Calculated properties

monoclinic WO3 (P21/c)
functional: DFT-r2SCAN
a-axis length: 7.628 Å
b: 7.395 Å
lattice constant c: 10.70 Å
conventional unit cell angle β: 134.4 °
lab value: a = 7.297, b = 7.528, c = 7.68 Å (monoclinic, powder, P21/n setting, XRD Rietveld refinement, on the paper's own axes)

Y3Ru3Ga8 (C2/m), Pt dopant on a Ru site (Pt_Ru) (4-fold site), 1 in 6
functional: DFT-HSE06
substitution energy E_sub: -1.4 eV

H8N2IBr (P4mm)
functional: r2SCAN0
calculated energy band gap: 5.9 eV

La3Ag2NiGa3 (P-62m)
functional: SevenNet-l3i5 (machine-learned potential)
C44: 20.04 GPa
max. Γ phonon freq. (computed cell): 134.1 cm-1
Poisson's ratio from the Hill-averaged bulk and shear moduli: 0.378
polycrystalline P-wave velocity: 3.160 km/s
transverse elastic wave velocity in the polycrystal: 1.401 km/s
θD from elastic constants: 164.9 K

anatase titanium dioxide (I41/amd), Ge dopant on a Ti site (Ge_Ti), 1 in 18
functional: DFT (LDA)
calculated width of the largest electronic gap close to EF: 2.159 eV
calculated energy gap between occupied and unoccupied states: 2.159 eV
lab value: undoped TiO2 (anatase, I41/amd): band gap 3.23 eV

Sr2Ir2CuSi3 (Amm2), neutral antisite Cu on the Si sublattice (Cu_Si) (next to 4 Ir and 1 Si), 32-atom cell
functional: DFT-r2SCAN
average outward displacement of the defect's nearest neighbors: 0.050 Å
greatest distance moved by any host atom: 0.095 Å

TaNb3C4 (Pm-3m), neutral C vacancy (next to 4 Nb and 2 Ta), 32-atom cell
functional: DFT-r2SCAN
electronic density of states near the Fermi level (within about 0.4 eV): 0.359 states/eV per atom

La2Pd3AgP4 (C222), Au substituting for Pd (4-fold site), 1 in 9
functional: optB86b-vdW
electronic density of states near the Fermi level (within about 0.4 eV): 0.342 states/eV per atom